r²SCAN+rVV10 predicts that inverse perovskite Ba3SiO has a computed direct band gap of 0.44 eV. HSE gives LiScMgSb2 (P3m1, No. 156) a computed direct band gap of 1.21 eV. B3LYP predicts that Cs2AlH5 (P4/mmm, No. 123) has a computed direct band gap of 4.03 eV and a theoretical density of 2.96 g cm⁻³. HSE predicts that HfSb2O6 (P3, No. 143) has a computed direct band gap of 3.06 eV. GGA-PBEsol predicts that CsKLiGaF6 (F-43m, No. 216) has a computed direct band gap of 5.98 eV. HSE predicts that Sr2FeO3 (Immm, No. 71) has a computed direct band gap of 2.71 eV. HSE predicts that NaBi3O4Cl2 (Amm2, No. 38) has a computed direct band gap of 3.76 eV and a computed E_gap with SO coupling of 3.20 eV. In the lab, NaBi3O4Cl2 (alloy, I4/mmm) shows a band gap of 3.04 eV (UV-vis diffuse reflectance). HSE gives LiCaAlN2 (P3m1, No. 156) a computed direct band gap of 3.40 eV. HSE gives Cd(SeCN)2 (C2/m, No. 12) a computed direct band gap of 3.89 eV. r²SCAN+rVV10 predicts that BaBe2Cl6 (P1, No. 1) has a computed direct band gap of 5.50 eV. HSE gives NaCu3Se2 (C2/m, No. 12) a computed direct band gap of 0.84 eV. HSE gives KLiPdSb2 (Cmcm) a computed direct band gap of 0.68 eV and a computed E_gap with SO coupling of 0.57 eV. HSE predicts that SrAl(HF2)F4 (C2, No. 5) has a computed direct band gap of 9.26 eV. HSE predicts that LiBH4 (F-43m, No. 216) has a computed direct band gap of 7.85 eV. r²SCAN+rVV10 predicts that PbGeS3 (P21, No. 4) has a computed direct band gap of 2.54 eV. Experiment gives PbGeS3 (monoclinic, P21/c) a band gap of 2.57 eV. HSE gives Cs2Tl2V2O7 (R-3m, No. 166) a computed direct band gap of 3.59 eV. HSE predicts that KLi2NbS4 (I-42m, No. 121) has a computed direct band gap of 3.03 eV. HSE gives Cs2SrPbF6 (Pc, No. 7) a computed direct band gap of 5.21 eV. HSE predicts that defect chalcopyrite ZnGa2S4 (I-4, No. 82) has a computed direct band gap of 3.60 eV. HSE gives Sr2I3Br (P21) a computed direct band gap of 4.90 eV and a computed E_gap with SO coupling of 4.58 eV. HSE06+D3 predicts that Hg3Se2Br2 (Pmc21, No. 26) has a computed direct band gap of 0.75 eV, a theoretical density of 7.18 g cm⁻³ and a ΔE vs. competing phases of 76 meV per atom. As measured, Hg3Se2Br2 (C2/m) has a band gap of 2.22 eV (direct). As measured, Hg3Se2Br2 (orthorhombic) has a density of 7.58 g/cm³ (calculated from X-ray cell). HSE gives BN (F-43m) a computed direct band gap of 10.59 eV. When BN (hexagonal (h-BN), P63/mmc) is measured, the smallest direct gap is 6.4 eV (film, 300 K, photocurrent spectroscopy). HSE predicts that BaCd2I6 (P2/c, No. 13) has a computed direct band gap of 3.36 eV. HSE gives TiGeO4 (Cmmm, No. 65) a computed direct band gap of 2.90 eV. HSE gives SrCaO2 (R-3m, No. 166) a computed direct band gap of 5.20 eV, a theoretical density of 4.30 g cm⁻³ and a ΔE vs. competing phases of 27 meV per atom. HSE gives NaZnP (P4/nmm, No. 129) a computed direct band gap of 1.79 eV. optB86b-vdW gives LaO(OH) (Pmn21, No. 31) a computed direct band gap of 3.78 eV. HSE predicts that Al3PS3 (Pmm2, No. 25) has a computed direct band gap of 2.71 eV, a theoretical density of 2.28 g cm⁻³ and a ΔE vs. competing phases of 21 meV per atom. HSE predicts that Pb3TeSe2 (P-3m1, No. 164) has a computed direct band gap of 0.87 eV. HSE predicts that Cs2PdS2 (Immm, No. 71) has a computed direct band gap of 2.66 eV. HSE predicts that In2Te3Se2 (Cmc21, No. 36) has a computed direct band gap of 1.58 eV. HSE predicts that BiSeBr (Pmn21, No. 31) has a computed direct band gap of 2.09 eV. As measured, BiSeBr (Pnma) has a smallest direct gap of 1.54 eV (film, room-temperature photoluminescence peak).